r2SCAN predicts that YTi4Mn2 (I4/mmm) has a B0 of 77 GPa. r2SCAN predicts that BiRuO3F (Cc) has a B0 of 88 GPa. r²SCAN+rVV10 gives Zn3Te2Se (Cc) a B0 of 57 GPa. r²SCAN+rVV10 gives MgYAsS (P3m1) a B0 of 69 GPa. r2SCAN gives Mg3B6C8 (C2/c) a B0 of 153 GPa. r²SCAN+rVV10 predicts that BiFr5H2 (Ibam) has a B0 of 10 GPa. r2SCAN predicts that FeMgCsH7 (C2) has a B0 of 32 GPa. r2SCAN gives PdSrF6 (R-3) a B0 of 54 GPa. r2SCAN gives ErCrCoSi2 (P4/nmm) a B0 of 131 GPa. r²SCAN+U predicts that AlNiK2O4 (I-4) has a B0 of 70 GPa. r²SCAN+U+rVV10 gives Rh2FeCuO5 (P-6m2) a B0 of 207 GPa. r²SCAN+U gives rhombohedral FeCuO2 a B0 of 161 GPa. In the lab, it shows a bulk modulus of 156 GPa (3-layer polytype, powder, high-pressure XRD to 10 GPa). r²SCAN+U predicts that VTi2O5 (Cc) has a B0 of 187 GPa. r²SCAN+rVV10 gives SnZn2SbAsTe (P3m1) a B0 of 53 GPa. r²SCAN+U gives Ni3Fe6TeO15 (R32) a B0 of 201 GPa. r2SCAN gives AuRe4Ta6 (I4/mmm) a B0 of 263 GPa. r²SCAN+rVV10 predicts that Sr5B2C4 (P4/m) has a B0 of 51 GPa. r²SCAN+rVV10 predicts that Ra2Sb (I4/mmm) has a B0 of 24 GPa. r2SCAN gives LiMn2Pt2Ga (Pmmm) a B0 of 122 GPa. r2SCAN predicts that SrCsI3 (Pnma) has a B0 of 13 GPa. r²SCAN+rVV10 gives CdSb4Se4 (P-3m1) a B0 of 36 GPa. r2SCAN gives LuSrRbTeO6 (F-43m) a B0 of 145 GPa. PBEsol predicts that Ni4Cr3V9 (P-42m) has a B0 of 214 GPa. r2SCAN gives Li9Ca2AlNF13 (I4mm) a B0 of 87 GPa. r2SCAN gives spinel Mg2GeO4 a B0 of 177 GPa. Experimentally, it has a bulk modulus of 179 GPa (spinel, single crystal, 298 K, adiabatic). r2SCAN predicts that Bi3InIr4O14 (R-3m) has a B0 of 205 GPa. r2SCAN gives PtYGe (I41md) a B0 of 123 GPa. r2SCAN gives Rh5Cr3 (Amm2) a B0 of 208 GPa. r2SCAN gives Co4CaSrP4 (P4/mmm) a B0 of 83 GPa. r2SCAN predicts that Cs2NiO3 (Cmcm) has a B0 of 32 GPa. r²SCAN+U predicts that V2ZrO6 (Cm) has a B0 of 165 GPa. r²SCAN+U gives LiBa4MnW2O12 (P3m1) a B0 of 105 GPa.